* Bi4Ru3IrO14 (No. 166): r²SCAN volume 12.5 Å3/atom
* ErCo2B2 (No. 139): r²SCAN volume 11.4 Å3/atom
* CsMg5Ge2Sb (P42/mnm): HSE06 volume 28.1 Å3/atom
* SbAsTe2S (No. 160): rev-vdW-DF2 volume 27.8 Å3/atom
* orthorhombic BiSbSe3: r2SCAN+rVV10 volume 28.0 Å3/atom
* La2TiNbO3N3 (Pm): r²SCAN volume 12.9 Å3/atom
* MgIn3N4 (No. 215): r2SCAN+rVV10 volume 14.9 Å3/atom
* K3Ba4Mn12Ga4As16 (No. 164): r²SCAN volume 24.9 Å3/atom
* K2O (P-3m1): HSE06+D3 volume 21.6 Å3/atom; vs lab value: K2O (Fm-3m): volume 22.22 Å³/atom (diffraction)
* In2TeSe (No. 160): r2SCAN+rVV10 volume 32.6 Å3/atom
* Tl3InSe3 (P-1): r2SCAN+rVV10 volume 29.9 Å3/atom
* MgAl(BO3)(CO3) (No. 13): r2SCAN+rVV10 volume 8.5 Å3/atom
* Sm8Bi (No. 139): r2SCAN+rVV10 volume 32.4 Å3/atom
* Mn2FeSi (No. 216): r²SCAN volume 11.3 Å3/atom
* PtIrTe2 (No. 160): r2SCAN+D4 volume 22.9 Å3/atom
* RbHgZnF6 (P42/mmc): r²SCAN volume 16.2 Å3/atom